DFT results

Q: What does DFT (PBE) give for GaAl5PAs5 (P3m1)?
A: The cell length a is 3.742 Å, the lattice parameter c is 18.23 Å, the ρ_calc is 4.582 g/cm³, the mean distance to the closest neighbouring atom is 2.628 Å, the minimum first-shell coordination distance d_min of P is 2.583 Å and the longest P bond length in the first coordination shell is 2.590 Å.

Task: estimate the DFT (PBE) result for Mg4Ni5Ga6 (R3m).
Answer: cell length a 4.111 Å and lattice parameter c 50.84 Å

Measurements on NaCoO2 (O3 three-layer trigonal, R-3m) at ambient pressure find a = 2.889, c = 15.609 Å (single crystal, hexagonal setting, single-crystal diffraction).
Q: What does DFT (PBE) give for O3-NaCoO2 (at a pressure of 5 GPa)?
A: The cell length a is 2.901 Å, the lattice parameter c is 15.36 Å, the ρ_calc is 5.069 g/cm³, the mean distance to the closest neighbouring atom is 2.030 Å, the minimum first-shell coordination distance d_min of O is 1.939 Å and the longest O bond length in the first coordination shell is 1.939 Å.

Task: estimate the DFT (PBE) result for CrVO4 (Cmmm) (-1% uniaxial strain along [001]).
Answer: cell length a 6.380 Å, cell parameter along the b axis 6.452 Å, lattice parameter c 2.853 Å, ρ_calc 4.721 g/cm³, mean distance to the closest neighbouring atom 1.914 Å and minimum first-shell coordination distance d_min of O 1.914 Å